According to r2SCAN+rVV10, ZnCl2 (space group P42/nmc) has a volumetric mass density of 3.20 g/cm³, an energy above the lowest-energy combination of other phases of -740 meV/atom and an E_coh per atom of 2.86 eV atom⁻¹. Measurements on it find a density of 3.09 g/cm³ (β, calculated from lattice parameters). Measurements on ZnCl2 (phase not stated) find a cohesive energy of 789.14 kJ/mol (enthalpy of atomisation at 298.15 K).
At the DD-r2SCANH with spin-orbit coupling level, Li4Cu2SbAsS8 (space group Cm) shows a theoretical bandgap of 1.81 eV.
According to r2SCAN, mercury titanate (space group C2/m) has a bulk modulus of 134 GPa.
At the r2SCAN level, the high-temperature tetragonal niobium oxide phosphate (001) surface shows an IP of 9.14 eV.
According to r2SCAN, scandium diboride (space group I4₁/amd) has a V/N of 10.0 Å³ per atom. Measurements on ScB2 (P6/mmm) find a volume of 10.08 Å³/atom (diffraction).
According to r2SCAN, CNTi₂ (space group R3̄m) has a magnetic moment per atom of 0.00 μ_B/atom.
At the PBEsol level, B₂C₂La (space group P4/mbm) shows a V/N of 11.3 Å³ per atom. When it is measured, the volume is 11.55 Å³/atom (diffraction).
According to r2SCAN+rVV10, (NH4)2C4O4 (space group C2/m) has a ΔH_f of -0.58 eV atom⁻¹.
At the r2SCAN level, AlIr₂Zr (space group P4/mmm) shows a volumetric mass density of 13.22 g/cm³, an E_coh per atom of 6.83 eV atom⁻¹ and a DOS at the Fermi level of 0.279 per eV per atom.
According to r2SCAN+rVV10, with faces that a learned potential relaxed and DFT didn't, Rh₂Sr₂Zn (space group P3̄m1) has an E_f (5 nm NP, from slabs relaxed by MLIP, not DFT) of -0.117 eV atom⁻¹.
According to HSE06, of the electrons alone, at long wavelengths, lanthanum pyrosilicate (space group P2₁/c) has an index of refraction (n) of 1.818 and an optical birefringence of 0.038. Measurements on La2Si2O7 (phase not stated) find a refractive index of 1.752 (at 589 nm, least principal value).
According to G0W0 with spin-orbit coupling, Sr2Ca5Zn2As2Se6 (space group P-3m1) has a theoretical bandgap of 1.71 eV.
According to r2SCAN, Mn4AlBi4 (space group I4/m) (element: Mn) has an average binding energy E_b of Mn inserted into the lattice voids of -0.30 eV, a volumetric strain ΔV/V_0 due to filling with Mn of 29.5 %, a moles of Mn atoms taken up per mole of host formula units of 4 and an E_hull of the Mn-filled phase (that phase excluded from the hull) of 173 meV/atom.
At the r2SCAN+rVV10 level, ordered Bi₂Te₀.₅Se₂.₅ (space group R3̄m) shows a V/N of 30.2 Å³ per atom.
According to r2SCAN+U, manganic oxide (space group R3̄) has a V/N of 10.3 Å³ per atom. As measured, Mn2O3 (Ia-3) has a volume of 10.45 Å³/atom (diffraction).
At the PBEsol level, the AlIn₂Ni₂ (112̄0) surface (space group P3̄m1) (spin-paired calculation) shows a work function of 4.53 eV.
According to HSEsol, Ag₇Al₇HfNiTe₁₆ (space group P2) has a magnetic moment per atom of 0.00 μ_B/atom.
According to r2SCAN+rVV10, MnPtBi (space group F-43m) has a modulus of rigidity of 30 GPa and a Young's modulus of 82 GPa.
According to r2SCAN, In₂LaPt (space group Cmcm) has a V/N of 23.8 Å³ per atom.
At the r2SCAN level, Al₅Fe₂Hf₂Ir₃Os₅Ta₂Zr (space group C2) shows a V/N of 14.8 Å³ per atom.
At the r2SCAN level, the ClPSSeZn₄ (001) surface (space group Pmmn) shows a γ_surf of 0.04 J m⁻².
At the r2SCAN level, AlLa₂P₃ (space group Pnma) shows a magnetic moment per atom of 0.00 μ_B/atom.
According to r2SCAN+rVV10, LiOH·H2O (space group Ama2) has a volumetric mass density of 1.58 g/cm³, an energy above the lowest-energy combination of other phases of 13 meV/atom and an E_coh per atom of 3.76 eV atom⁻¹. Experiment gives LiOH(H2O) (monoclinic, C2/m) a density of 1.51 g/cm³.
At the r2SCAN level, Ge₂SbTeZr₂ (space group P4mm) shows a modulus of rigidity of 63 GPa and a Young's modulus of 155 GPa.
According to PBEsol, for its lowest face, CsMg6Ti11Cd3ZnB30 (space group P31m) has a surface energy of 0.23 J m⁻² and a work function Φ of 1.34 eV.
At the evGW0 from r2SCAN level, ordered Mg₀.₇₅Zn₀.₂₅O (space group Pmmm) shows a minimum direct band gap (evGW0) of 6.80 eV.
At the HSE06 level, Ba₂Be₂C₃N₈Sr₂ (space group P4/mbm) shows a theoretical bandgap of 3.42 eV.
According to r2SCAN, ordered CdSn₀.₆Ge₀.₄N₂ (space group Pna2₁) has a volumetric mass density of 6.86 g/cm³ and an energy above the lowest-energy combination of other phases of 75 meV/atom.
At the HSE06 level, anti-Ruddlesden-Popper OSb₂Sr₄ shows a theoretical minimum direct band gap of 1.69 eV.
According to r2SCAN+rVV10, the ordered Ga₀.₂₅Al₀.₇₅P (100) surface (space group P2₁/c) (against: water) has an ionisation potential from a semi-local functional of 5.74 eV and a depth of the conduction band minimum below the vacuum level in semilocal DFT of 3.60 eV.
According to derived from a search for surface states (r2SCAN), Al₂H₄P₄Zn (space group I4̄) (remark: a learned potential puts a cut that couldn't be used 0.06 J/m² lower) has a surface-to-bulk band gap ratio (semilocal DFT) of 81 %.
At the r2SCAN level, the As₂CaMn₂ (101̄2) surface (space group P3̄m1) shows a γ_surf of 0.98 J m⁻².